Calculated properties

Calculations on Sc₂AsTe [R3̄m] (+2% uniaxial strain along [11-20]) with r2SCAN yield a cell volume per atom of 23.2 Å³ per atom.

Calculations on PtIrNi₂Al₄ [Amm2] with MACE-MPA-0 (machine-learned potential) yield a cell volume per atom of 13.2 Å³ per atom.

With r2SCAN, we obtain for Tl₃WO₃F₃ [R3] (remark: doubtful: it relaxed to a cell whose proportions differ from the given one's by over 8%) a cell volume per atom of 18.4 Å³ per atom.

With BEEF-vdW, we obtain for Ta₃Cr₅ [P4/mmm] a cell volume per atom of 14.1 Å³ per atom.

Calculations on Nb₂PdS₄ [C2/m] with SOGGA yield a cell volume per atom of 16.6 Å³ per atom.

With SCAN+rVV10, we obtain for YbPd₂Pt [P4/mmm] (+0.8% biaxial strain in the (001) plane) a cell volume per atom of 15.9 Å³ per atom.

With PET-OMat-S (machine-learned potential), we obtain for CaFeIrGe₂ [F222] (I-4m2 order) a cell volume per atom of 17.6 Å³ per atom.

With PBEsol, we obtain for ordered Cu₂ZrTe₂.₅S₀.₅ [Cm] a cell volume per atom of 23.3 Å³ per atom.

Calculations on ordered Cd₀.₇₅Hg₀.₂₅S₀.₇₅Se₀.₂₅ [P4/mmm] with LAK yield a cell volume per atom of 22.5 Å³ per atom.

With MACE-MPA-0 (machine-learned potential), we obtain for Li3NbO8 [I-42m] a cell volume per atom of 11.5 Å³ per atom.

Calculations on CaVCrB₆ [Imm2] with PET-OMAD-S (machine-learned potential) yield a cell volume per atom of 9.2 Å³ per atom.

Calculations on MgCuHfO₄ [Imma] with PBEsol yield a cell volume per atom of 11.5 Å³ per atom.

In the lab, La2RhIn8 (P4/mmm) shows a volume of 24.77 Å³/atom (293 K, diffraction). With SevenNet-l3i5 (machine-learned potential), we obtain for La2RhIn8 [P4/mmm] a cell volume per atom of 25.7 Å³ per atom.

In experiments on C22H24S2 (P-1) at ambient pressure, the volume is 9.79 Å³/atom (300 K, diffraction). With PET-OMAD-S+D3(BJ) (machine-learned potential), we obtain for C₂₂H₂₄S₂ [P1̄] (at 2 GPa) a cell volume per atom of 7.8 Å³ per atom.

With PBEsol, we obtain for TeSe₃O [P1] (at 2 GPa) a cell volume per atom of 22.0 Å³ per atom.

As measured, unstrained ZnS (8-layer polytype, P63mc) has a volume of 19.71 Å³/atom (diffraction). Calculations on 6H-zinc sulfide [P6₃mc] (+1.5% uniaxial strain along [11-20]) with PBEsol yield a cell volume per atom of 19.4 Å³ per atom.

Calculations on Ge5S2Se2Te [R3m] with r2SCAN yield a cell volume per atom of 23.4 Å³ per atom.

Calculations on Sc3CoAg2 [Cmmm] (+2.4% biaxial strain in the (001) plane) with HISS yield a cell volume per atom of 18.8 Å³ per atom.

Calculations on RbIn₂TiCl₆ [R3] (+1.5% biaxial strain in the (0001) plane) with PBEsol yield a cell volume per atom of 30.3 Å³ per atom.

With PBEsol, we obtain for Ge₂SnS₂Te [P3̄m1] a cell volume per atom of 22.7 Å³ per atom.

In the lab, Gd3Sn7 (Cmmm) shows a volume of 25.91 Å³/atom (diffraction). With PBEsol, we obtain for Gd₃Sn₇ [Cmmm] a cell volume per atom of 25.3 Å³ per atom.

With PET-MAD-S 1.6 (machine-learned potential), we obtain for HfIn2F8 [C2/m] a cell volume per atom of 17.1 Å³ per atom.

Calculations on FePt₂Ni [Pmmm] with MS-B86bl yield a cell volume per atom of 13.3 Å³ per atom.

Calculations on InSbF6 [R-3] with mBEEF yield a cell volume per atom of 17.0 Å³ per atom.

Measurements on unstrained Cr2N (P-31m) find a volume of 9.97 Å³/atom (diffraction). Calculations on beta-Cr2N [P-31m] (-2.4% uniaxial strain along [0001]) with r2SCAN yield a cell volume per atom of 9.5 Å³ per atom.

With HSE06, we obtain for ordered Zr₀.₅Ti₁.₅B [P1̄] (+1.5% biaxial strain in the (100) plane) a cell volume per atom of 14.2 Å³ per atom.

Calculations on In7Te [Fm-3m] (+0.8% uniaxial strain along [111]) with HSE06 yield a cell volume per atom of 28.2 Å³ per atom.

Calculations on Mn₂CuSi [F4̄3m] with OFR2 (remark: doubtful) yield a cell volume per atom of 11.4 Å³ per atom.

With r2SCAN, we obtain for ordered Hf₀.₇₅Ti₀.₂₅P [P2/c] a cell volume per atom of 17.3 Å³ per atom.

Calculations on LaRu2SiP [I4mm] with PBEsol yield a cell volume per atom of 16.9 Å³ per atom.

Calculations on Ga₂B₃N₃P₂ [I4̄m2] with r2SCAN yield a cell volume per atom of 10.3 Å³ per atom.

With SevenNet-0 (machine-learned potential), we obtain for Zn₂PbSe₄ [I4̄2m] a cell volume per atom of 27.1 Å³ per atom.